PET-OMAD-S (machine-learned potential) run on orthorhombic TaW3Si8 (Cmmm, #65) finished: heat of formation = -0.45 eV atom⁻¹
DFT (PBE) run on TiCu (P3m1) (remark: doubtful: it includes the strain energy of another functional's geometry) finished: heat of formation = 0.10 eV atom⁻¹; vs expt.: TiCu (P4/nmm): formation enthalpy = -22.2 kJ/mol (powder, calorimetry)
MACE-MPA-0 (machine-learned potential) run on rhombohedral HfSiC2 (R3m, #160) finished: heat of formation = 0.08 eV atom⁻¹
DFT (r2SCAN) run on Hf6C5 (C2/m) finished: heat of formation = -1.13 eV atom⁻¹
DFT (PBE) run on tetragonal Pb3SnTi2O9 (P4/mmm, #123) finished: heat of formation = -1.95 eV atom⁻¹
DFT (PBEsol) run on SnSiO4 (P321) finished: heat of formation = -2.08 eV atom⁻¹
MACE-MPA-0 (machine-learned potential) run on rhombohedral RbPt2S3 (R-3m, #166) finished: heat of formation = -0.69 eV atom⁻¹
DFT (PBEsol) run on rhombohedral Au6GaAlH12 (R-3m, #166) finished: heat of formation = 0.41 eV atom⁻¹
WC run on C40 vanadium disilicide (remark: doubtful: it includes the strain energy of another functional's geometry) finished: heat of formation = -0.57 eV atom⁻¹; vs expt.: formation enthalpy = -30 kcal/mol (298 K)
DFT (r2SCAN) run on rhombohedral WSSe (R3m, #160) (remark: doubtful: it includes the strain energy of another functional's geometry) finished: heat of formation = -0.73 eV atom⁻¹
DFT (PBE) run on orthorhombic Tb2FeGe3 (Pnma, #62) finished: heat of formation = -0.63 eV atom⁻¹
AM05 run on rhombohedral NiCuAl5 (R3m, #160) (remark: doubtful: it includes the strain energy of another functional's geometry) finished: heat of formation = -0.16 eV atom⁻¹
LAK run on trigonal Ga3AsSb2 (P3m1, #156) (remark: doubtful: it includes the strain energy of another functional's geometry) finished: heat of formation = -0.32 eV atom⁻¹
DFT (r2SCAN) run on ScIn3N4 (P3m1) (remark: doubtful: it includes the strain energy of another functional's geometry) finished: heat of formation = -0.54 eV atom⁻¹
SCAN run on tetragonal ditungsten nitride (I41/amd, #141) (remark: doubtful: it includes the strain energy of another functional's geometry) finished: heat of formation = -0.05 eV atom⁻¹; vs expt.: W2N (face-centred cubic, Fm-3m): formation enthalpy = -17.2 kcal/mol
PET-OMat-S (machine-learned potential) run on monoclinic Ta3Ti2C5 (C2/m, #12) finished: heat of formation = -0.80 eV atom⁻¹
MACE-MPA-0 (machine-learned potential) run on cubic Mo6IrPt (Pm-3, #200) finished: heat of formation = -0.12 eV atom⁻¹
PBE+D3(BJ) run on monoclinic Li4GeCS6 (Cm, #8) (remark: doubtful: it includes the strain energy of another functional's geometry) finished: heat of formation = -0.74 eV atom⁻¹
DFT (PBEsol) run on orthorhombic WTiO4 (Cmmm, #65) (remark: doubtful: it includes the strain energy of another functional's geometry) finished: heat of formation = -2.50 eV atom⁻¹
DFT (LDA) run on rhombohedral InGaPSb (R3m, #160) finished: heat of formation = -0.07 eV atom⁻¹
RPBE run on 2H-SiGe (remark: doubtful: it includes the strain energy of another functional's geometry) finished: heat of formation = 0.05 eV atom⁻¹
PET-MAD-S 1.6 (machine-learned potential) run on NaAgIBr (R3m) finished: heat of formation = -1.10 eV atom⁻¹
PBE+U run on orthorhombic SrEu2Rh8B6 (Fmmm, #69) finished: heat of formation = -0.57 eV atom⁻¹
MACE-MPA-0+D3(BJ) (machine-learned potential) run on rhombohedral Ga3AlP4 (R3m, #160) finished: heat of formation = -0.45 eV atom⁻¹